When CdZnSnGeO6 [R3] is calculated with SCAN (remark: doubtful: it includes the strain energy of another functional's geometry), the formation energy referenced to the R3 phases of CdZnSn₂O₆ and CdZnGe₂O₆ is 15.27 meV/atom.
We ran rSCAN on a freestanding sheet of rhombohedral NbSTe [R3m] (layer count 1) (remark: doubtful: it includes the strain energy of another functional's geometry) and found that its enthalpy of formation is -0.85 eV per atom.
We ran PBE+D3(BJ) on V2CO2 [I-4m2] and found that its DOS within ~0.2 eV of E_F is 0.760 states/eV per atom, its spin polarisation in the vicinity of the Fermi level is 46.46 % and its highest spin magnetic moment among all atomic sites is 0.384 μB.
We ran LDA on trigonal NiCoS₂ [P3̄m1] and found that its DOS within ~0.2 eV of E_F is 0.862 states/eV per atom and its average v_F is 3.134 10⁵ m/s.
We ran rev-vdW-DF2 on a freestanding sheet of 3R-niobium diselenide [R3m] (layer count 1) and found that its WF is 5.73 eV. As measured, NbSe2 (P63/mmc) has a work function of 5.9 eV.
We ran revPBE on a (111)-oriented surface of cubic K₂MoCl₆ (potassium hexachloromolybdate(IV)) [Fm3̄m] (5.6 Å thick film) and found that its DOS within ~0.2 eV of E_F is 0.660 states/eV per atom, its spin polarisation in the vicinity of the Fermi level is 100 % and its highest spin magnetic moment among all atomic sites is 1.684 μB.
When orthorhombic ordered Ba₁.₅Sr₀.₅S₃ [Imm2] is calculated with r2SCAN, the electron band mass is 0.66 m_0.
We ran PET-OMat-S (machine-learned potential) on a (110)-oriented tetragonal AgNiCuAl surface [P4mm] (4.1 Å thick film) and found that its γ_surf is 1.27 J/m2.
When cubic Sc₆B₂TlSn [Fm3̄m] is calculated with PBEsol, the ρ_calc is 5.184 g/cc, the mean nearest-neighbor separation is 2.500 angstrom, the a is 9.234 angstrom, the average bond length from Sn to its 12 closest atoms is 3.265 angstrom and the average bond length from Tl to its 12 closest atoms is 3.265 angstrom.
When In3Ga2P2As3 [Imm2] is calculated with LAK (remark: doubtful: it includes the strain energy of another functional's geometry), the formation energy referenced to the Imm2 phases of Ga₅P₂As₃ and In₅P₂As₃ is 28.25 meV/atom.
We ran HSE03 on a neutral hafnium vacancy (V_Hf) in a sheet of ordered Hf₀.₅Zr₀.₅Se₂ (24-site supercell) and found that its CBM depth below vacuum is 6.26 eV.
When a (112̄0)-cut slab of ordered Ga₀.₅Al₀.₅N (around 8 angstroms thick, outermost gallium swapped out for boron) is calculated with PBE, the IP is 5.29 eV.
When BaSrZrTiO6 [Pmmm] is calculated with PBE, the electron band mass is 0.64 m_0.
We ran r2SCAN on arsenic incorporated on the nitrogen sublattice (As_N) (site 2 of 4) in rhombohedral Ga₅AlN₆ [R3] (on 1 of 24 sublattice sites) and found that its calculated widest DOS gap near the Fermi level E_F is 2.179 eV and its calculated E_LUMO − E_HOMO is 2.179 eV.
We ran RPBE on a (010)-oriented monoclinic TiTaSi₄ surface [P2₁/m] (7.1 Å thick film) and found that its WF is 4.10 eV.
We ran PET-OMat-S (machine-learned potential) on orthorhombic HfNb₃O₈ [Pmmm] and found that its incompressibility is 216 GPa.